Benchmark for C12H10Dy2O16 (P-1)

Volume
- calculated, r2SCAN+rVV10: 9.79 Å³/atom
- experiment: 10.23 Å³/atom (293 K, diffraction)